Calculated properties

At the r2SCAN+D3(BJ)-ATM level, NaPtPS₄ in I4/mcm shows a V/N of 22.9 Å3/atom.

According to r²SCAN, Cd₂SnSiSb₄ in I4̄ has a V/N of 32.6 Å3/atom.

At the r2SCAN+D3(BJ)-ATM level, BaSnTeO6 in P-6c2 shows a V/N of 15.8 Å3/atom.

According to MS-B86bl, V2O in P-3m1 has a V/N of 10.5 Å3/atom.

According to vdW-DF2, NbAgAu3 in Cm has a V/N of 19.8 Å3/atom.

At the PET-OMat-S (machine-learned potential) level, PdNiSn in P4/nmm shows a V/N of 16.3 Å3/atom.

At the PBEsol level, SnPb₃SSe₂Te in Pmm2 shows a V/N of 28.4 Å3/atom.

According to PET-OMAD-S+D3(BJ) (machine-learned potential), KLiBeTe₂ in P3m1 has a V/N of 24.7 Å3/atom.

At the r²SCAN level, Zr₂ZnAl in P4/mmm shows a V/N of 18.7 Å3/atom.

At the HISS+SOC level, CaB2HfO6 in R-3c shows a V/N of 11.3 Å3/atom.

At the PET-OMat-S (machine-learned potential) level, NbTi₃Sb₂P₂ in P3m1 shows a V/N of 18.4 Å3/atom.

At the PET-OMAD-S (machine-learned potential) level, Mg₄AgPt₃Sb₄ in P4̄3m shows a V/N of 21.1 Å3/atom.

At the PBEsol level, Ta₄GeC₂P in P6̄m2 shows a V/N of 13.6 Å3/atom.

At the rVV10 level, C₂BrNO in P1̄ shows a V/N of 18.4 Å3/atom.

According to LDA, SiCl₃ in R3̄ (at 8 GPa) has a V/N of 19.4 Å3/atom.

At the SOGGA level, Hf3NbCN3 in Pm-3m shows a V/N of 11.3 Å3/atom.

According to r2SCAN+rVV10, AgMg₂AlO₄ in I4̄2m has a V/N of 12.1 Å3/atom.

According to PET-OMat-S+D3(BJ) (machine-learned potential), ferroelectric LiTaO₃ in R3c (+1.5% biaxial strain in the (0001) plane) has a V/N of 10.8 Å3/atom. In experiments on unstrained LiTaO3 (R3c), the volume is 10.56 Å³/atom (diffraction).

At the PBEsol level, SrSnCl₆ in Fm3̄m shows a V/N of 36.9 Å3/atom.

At the rVV10 level, NbCo in Pmma shows a V/N of 14.4 Å3/atom.

At the HSE06 level, SnC in P4₂/mnm shows a V/N of 16.7 Å3/atom.

According to rVV10, Sn₂Ge₂SeTe₃ in R3m has a V/N of 30.4 Å3/atom.

At the r²SCAN level, Pt₆SnSb in Fm3̄m shows a V/N of 16.5 Å3/atom.

At the r²SCAN level, MnCo in Pmma (-0.5% biaxial strain in the (001) plane) shows a V/N of 10.0 Å3/atom.

At the SevenNet-0 (machine-learned potential) level, Ga₂Al₄P₅As in P3m1 shows a V/N of 21.3 Å3/atom.

At the LAK level, GaAlNP in P3m1 (at 3 GPa) shows a V/N of 15.5 Å3/atom.

At the PET-OMAD-S (machine-learned potential) level, Co₂N in Pnnm (+1.6% biaxial strain in the (001) plane) shows a V/N of 8.9 Å3/atom. In the lab, unstrained Co2N (Pnnm) shows a volume of 9.52 Å³/atom (diffraction).

At the r²SCAN level, AgCuGa₂Se₄ in I4̄ (at 4 GPa) shows a V/N of 22.1 Å3/atom.

At the PET-OMAD-S (machine-learned potential) level, YScIn in P4/nmm shows a V/N of 26.2 Å3/atom.

According to PBEsol, InAl2As2Bi in Pm has a V/N of 27.1 Å3/atom.

According to MACE-MPA-0+D3(BJ) (machine-learned potential), MgGa₄O₇ in C2/c (at 6 GPa) has a V/N of 11.9 Å3/atom.

According to PET-OMat-S (machine-learned potential), In₄GaPAs₄ in R3m has a V/N of 27.8 Å3/atom.